Computed values

Compound	Space group	System	lab value	Theory	Remark	Calculated smallest direct gap [eV]
HfTiSnSiO8	I-4m2	at 4 GPa	-	hybrid DFT (HSE06)	-	4.570
ScGaO3	#194	-	-	GLLB-SC	-	5.452
ilmenite NaBiO3	R-3	at 4.5 GPa	-	HSE06@PBE	-	2.714
CsAuBr3	#139	cell parameters taken from CsAuCl3	unstrained CsAuBr3 (distorted perovskite, I4/mmm): optical gap 1.6 eV (optical reflectivity)	DFT-PBE	-	0.277
TiSiO4	#65	+0.75% (001) biaxial strain	-	GLLB-SC	-	2.996
KMgBi	#129	strained +1.5% in shear between [100] and [001]	unstrained KMgBi (P4/nmm): band gap 0.02 eV (single crystal, 5.2 K, scanning tunnelling spectroscopy)	DFT-PBE	-	0.459
BaCa2S3	P-3m1	-	-	RPBE	-	2.757
2H-WSe2	-	(0001) biaxial strain, ε∥ = +2.4%, ε⊥ = 0	unstrained WSe2 (P63/mmc): smallest direct gap 1.62 eV (300 K, piezoreflectance)	DFT (LDA)	-	1.332
Ga2TeSe	R3m	-	GaTe0.5Se0.5 (alloy, monoclinic, C2/m): band gap 1.8 eV (nanostructure, photoluminescence)	PBE+D3(BJ)	-	0.298
Rb2FBr	P4/mbm	at 4 GPa	-	HSE06@PBE	-	5.417
LiScCoH5	#129	+1.5% (001) biaxial strain	-	hybrid DFT (HSE06)	doubtful: the step to a band edge, which was taken from another method's bands, may not hold here	1.251
SnSi5C6	#156	under uniaxial strain of +0.8% in the [0001] direction	-	PBE0@PBE	-	4.025